Computed values

TaCsS₃ in Cmc2₁, orthorhombic
functional: HSE06
theoretical bandgap: 1.13 eV

CsRb₂AuN₆ in P4/nbm, tetragonal
functional: HSE06
theoretical bandgap: 2.84 eV

Mn₂ZnS₄ in Fd-3m, cubic
functional: r2SCAN
theoretical bandgap: 0.00 eV

Hg3AsSe4Br in P63mc
functional: HSE06+D3
theoretical bandgap: 1.82 eV
lab value: optical gap 2.1 eV (taken as an indirect gap, at an unstated temperature, from a Tauc plot of absorption, on a single crystal)

Cu₄SbTe₃ in Pmm2, orthorhombic
functional: r2SCAN
theoretical bandgap: 0.00 eV

YP₅ in P2₁/m, monoclinic
functional: GW (G0W0@r2SCAN)
theoretical bandgap: 0.78 eV

PtS in P4₂/m, tetragonal
functional: HSE06
theoretical bandgap: 1.27 eV
lab value: PtS (tetragonal, B17, P42/mmc): band gap 0.64 eV (polycrystal, thermal gap, p-type)

NaPS₃ in P2₁, monoclinic
functional: HSE06
theoretical bandgap: 3.82 eV

In₂CaTe₄ in I422, tetragonal
functional: HSE06
theoretical bandgap: 1.37 eV

Li4NbS2Cl3 in R3m
functional: DD-r2SCANH with spin-orbit coupling
theoretical bandgap: 1.92 eV

Cs2SnSiTe4 in I-42m
functional: HSE06
theoretical bandgap: 1.25 eV

InLiO₂ in I-42d, tetragonal
functional: PBE
theoretical bandgap: 1.63 eV
lab value: InLiO2 (tetragonal, I41/amd): band gap 4.0 eV (powder, UV-vis diffuse reflectance)